Computed values

| crystal | symmetry | system | functional | result | experimental value |
|---|---|---|---|---|---|
| Sr8As5Br | I-4, #82 | - | HSE06 with spin-orbit coupling where it matters, at 300 K | density-of-states mass of the holes in HSE06 0.65 mₑ; density-of-states mass of the electrons in HSE06 0.23 mₑ | - |
| SnTi6Pb2Sr3O18 | Amm2, #38 | - | DFT (r2SCAN) | energy of formation -2.98 eV/atom | - |
| Al2ReTi | Fm-3m, #225 | - | DFT (r2SCAN) | volume 14.8 Å³/atom | - |
| InY3Te6 | Cmc2_1, #36 | temperature: 900, bands: hse06, carriers: holes, doping: 19 | strained cells' levels (r2SCAN, without spin-orbit coupling) | holes' deformation potential 2.5 eV | - |
| YCBr | C2/m, #12 | - | r2SCAN+D4 | volume 22.5 Å³/atom | - |
| Sr2NiWO6 | I4/m | - | r2SCAN+U | computed band gap 3.49 eV | optical gap 3.17 eV (from a Tauc plot for direct transitions, at room temperature, by diffuse reflectance, on a powder) |
| VFe2Al3 | P-3m1 | (11-21) surface | DFT (r2SCAN) | surface energy 2.05 J/m2 | - |
| ZnIr2Ni | I4/mmm, #139 | - | DFT (r2SCAN) | density 16.00 g/cm³; energy above competing phases 122 meV/atom; cohesive energy 5.10 eV/atom; states at Fermi level 0.77 per eV per atom | - |
| Pt4InBi3 | P-6m2 | - | r2SCAN, intrinsic part, bands filled at 300 K | spin Hall conductivity in r2SCAN 72 ħ/e S/cm; spin Hall conductivity in r2SCAN with the spin along its own flow 163 ħ/e S/cm | - |
| PtPd2CaO6 | Cmmm, #65 | - | DFT (r2SCAN) | volume 11.7 Å³/atom | - |
| Al3AsSe3 | R3m | - | r2SCAN+rVV10 | density 3.95 g/cm³; energy above competing phases 45 meV/atom; cohesive energy 4.04 eV/atom | - |
| CuLa3O | Pnma, #62 | - | DFT (r2SCAN) | volume 24.4 Å³/atom | - |